Within HSE06, wulfenite (lead(II) molybdate) is found to have a ΔE$_{f}$ of -1.8 eV atom⁻¹. In the lab, it shows a formation enthalpy of -1053 kJ/mol (298 K, Kubaschewski's thermochemical tables).
Within PBEsol, dilithium metasilicate (Li$_{2}$SiO$_{3}$) (Cmc2$_{1}$) is found to have a ΔE$_{f}$ of -2.6 eV atom⁻¹. When it is measured, the formation enthalpy is -1649.5 kJ/mol (orthorhombic, 298.15 K).
Within PBEsol, Ag$_{2}$GeS$_{3}$ (Cmc2$_{1}$) is found to have a ΔE$_{f}$ of -0.2 eV atom⁻¹. When it is measured, the formation enthalpy is -198 kJ/mol (298 K, EMF).
InAlP2 (I-42d) was studied in B3LYP, where its ΔE$_{f}$ equals -0.7 eV atom⁻¹.
Within BEEF-vdW, with its ensemble's spread, strontium dioxide (SrO$_{2}$) (I4/mmm) is found to have a ΔE$_{f}$ of -2.0 eV atom⁻¹. In the lab, it shows a formation enthalpy of -153.6 kcal/mol (298 K).
Within r2SCAN+rVV10, rock-salt PbTe (Fm-3m) is found to have a ΔE$_{f}$ of -0.5 eV atom⁻¹. Experiment gives it a formation enthalpy of -70.7 kJ/mol (298 K).
Na3Si17 (Fd-3m) was studied in LAK, where its ΔE$_{f}$ equals 0.1 eV atom⁻¹.
Within vdW-DF3-opt2, NaBaP3O9 (P212121) is found to have a ΔE$_{f}$ of -2.5 eV atom⁻¹.
Within r2SCANh, beta-gallia is found to have a ΔE$_{f}$ of -2.1 eV atom⁻¹. Measurements on it find a formation enthalpy of -1080 kJ/mol (298 K).
Within vdW-DF3-opt2, half-Heusler DyNiSb is found to have a ΔE$_{f}$ of -0.9 eV atom⁻¹.
Tl$_{2}$BiP$_{2}$S$_{7}$ (C2/c) was studied in r2SCAN+D3 (remark: D3 may have made this false), where its ΔE$_{f}$ equals -0.5 eV atom⁻¹.
Heusler-type trimanganese silicide was studied in optB88-vdW, where its ΔE$_{f}$ equals -0.3 eV atom⁻¹. In experiments on it, the formation enthalpy is -137 kJ/mol, or -0.356 eV/atom (298 K).
D022 niobium trialuminide (I4/mmm) was studied in LDA, where its ΔE$_{f}$ equals -0.4 eV atom⁻¹.
Within vdW-DF3-opt2, perovskite terbium scandate is found to have a ΔE$_{f}$ of -3.8 eV atom⁻¹.
calcium tantalum oxynitride (CaTaO$_{2}$N) (Pmc2$_{1}$) was studied in r2SCAN+D4, where its ΔE$_{f}$ equals -2.7 eV atom⁻¹.
Within LDA, 1T-platinum(IV) sulfide is found to have a ΔE$_{f}$ of -0.5 eV atom⁻¹. Experimentally, PtS2 (P-3m1) has a formation enthalpy of -109 kJ/mol (trigonal).